Benchmark for C19H20O4 (P1)

### Volume
| source | value | notes |
|---|---|---|
| experiment | 9.29 Å³/atom | 296 K, diffraction |
| r2SCAN+rVV10 | 8.56 Å³/atom | calculated |